Calculated properties

compound & space group & case & functional & remark & result & experiment \\
\hline
Pt3Te2 & R32 & -0.75% biaxial strain in the (11-20) plane & DFT-r2SCAN & - & atomic volume 21.1 Å³ per atom & - \\
Ti2Sn & P63/mmc & - & MACE-MPA-0 (machine-learned potential) & - & ΔE_f -0.34 eV atom⁻¹ & - \\
Al7InP8 & P-3m1 & - & DFT (LDA) & - & R(589 nm) 56.01 %; RI at 589 nm 5.019; extinction coefficient at 589 nm 3.067; RI at 193 nm 0.949; extinction coefficient at 193 nm 2.973 & - \\
PbCd2SeTe2 & P3m1 & at 1 GPa & r²SCAN+SOC & - & computed minimum vertical band gap 0.515 eV & - \\
CsLiZrF6 & P312 & +1.5% biaxial strain in the (0001) plane & DFT-HSE06 & doubtful & electron band mass 1.52 m_0 & - \\
Zn2HgS2Te & I-4m2 & at 3 GPa & DFT-r2SCAN & - & electron band mass 0.12 m_0 & - \\
Ga4BPAs4 & Imm2 & -1% biaxial strain in the (100) plane & vdW-DF3-opt2 & - & atomic volume 20.3 Å³ per atom & - \\
TiCu2Ga5 & I4/mmm & -0.5% biaxial strain in the (001) plane & DFT-r2SCAN & - & strain along the (001) plane normal 0.563 % & - \\
Mg2GeO4 & I-42d & - & DFT-PBEsol & - & crystal density 3.638 g cm⁻³; average nearest-neighbor distance ⟨d_NN⟩ 1.825 Å; a-axis lattice constant 7.106 Å; c 6.697 Å & Mg2GeO4 (olivine, Pnma): density = 4.029 g/cm³ (single crystal, 298 K) \\
BaEu4Y4 & I4/mmm & - & DFT (LDA) & - & magnetic moment 3.28 μB/atom & - \\
UPSe & P4/nmm & +1.6% uniaxial strain along [001] & DFT-PBEsol & - & magnetic moment 0.71 μB/atom & unstrained UPSe (I4/mmm): saturation moment per atom = 0.3433 μB (5 K, spontaneous moment from easy-axis magnetisation) \\
LaZrNO2 & I212121 & - & r²SCAN+rVV10 & doubtful: it includes the strain energy of another functional's geometry & total-energy difference E − E_Pmma -139.3 meV per atom & - \\
HfSc2Zn3 & P4/mmm & - & PET-OMat-S (machine-learned potential) & - & C44 67.20 GPa; isotropic Poisson ratio (VRH) 0.289; v_L (polycrystal) 4.525 km/s; polycrystalline transverse sound velocity 2.465 km/s; θ_D from elastic constants 309.3 K & - \\
Ga2Al4As3N3 & P3m1 & - & PET-OMat-S (machine-learned potential) & - & lowest q = 0 optical phonon frequency ν_opt (minus sign if imaginary) 27.53 cm-1 & - \\
chalcopyrite CuInS2 & I-42d & at 3 GPa & DFT-HSE06 & - & computed band-gap energy 1.43 eV & CuInS2 (chalcopyrite, I-42d) at ambient pressure: band gap = 1.53 eV (single crystal, 300 K, spectroscopic ellipsometry) \\
C18H8N4O2 & C2/m & at 2 GPa & HSE06+D3 & doubtful & harmonic average of the effective mass of holes over crystal directions 1.653 m_0 & - \\
ScTiNi & P-62m & - & BEEF-vdW & doubtful: it includes the strain energy of another functional's geometry & ΔE_f -0.31 eV atom⁻¹ & - \\
Hf5NbCo4 & P4/mmm & - & DFT-r2SCAN & - & magnetic moment 0.37 μB/atom & - \\
Ru2FeAl & Fm-3m & +1.6% biaxial strain in the (110) plane, other dimensions held & DFT-PBEsol & not the ground state & mean density of states in a window of roughly ±0.2 eV centred on E_F 0.745 states/eV per atom; average Fermi velocity 3.094 10⁵ m/s; spin polarization ratio near the Fermi energy 59.56 %; maximum spin magnetic moment on a single atom 2.667 μ_B; magnetocrystalline anisotropy energy (positive for an easy axis) 0.004 meV per atom; magnetocrystalline anisotropy energy per unit volume (positive values favor an easy axis) 0.045 MJ/m³ & - \\
Pb5S2Se2Te & C2/m & - & DFT-HSE06 & doubtful: it includes the strain energy of another functional's geometry & ΔE_f -0.54 eV atom⁻¹ & - \\
In2Al3P5 & R3m & +1% biaxial strain in the (0001) plane & PET-MAD-S 1.6 (machine-learned potential) & - & atomic volume 22.9 Å³ per atom & - \\
HfZrTi2Te8 & P2/m & -2.25% uniaxial strain along [100] & rev-vdW-DF2 & - & mean density of states in a window of roughly ±0.4 eV centred on E_F 0.444 states/eV per atom; energy relative to the unstrained structure 3.532 meV per atom; uniaxial tensile stress (negative in compression) -1.724 GPa & - \\
C4H7I2NS2 & Cc & - & DFT-PBEsol & - & atomic volume 15.5 Å³ per atom & volume = 15.58 Å³/atom (293 K, diffraction) \\
C11b Cr2Al & - & +1% uniaxial strain along [001] & PBEsol+DMFT & - & max. long-lived d moment (PM state) 0.265 μ_B; largest equal-time local magnetic moment of any d shell 1.951 μ_B; quasiparticle mass enhancement 1.337 & - \\